DFT results

[PBEsol+DMFT] AsCo2LaN in #63: theoretical electronic band gap = 0.00 eV; vs observed: band gap = 0 eV (metallic, no gap)
[DFT-r2SCAN] Ca4FeO5 in #87, (100) surface, 3.7 Å film: conduction band minimum below the vacuum level = 1.68 eV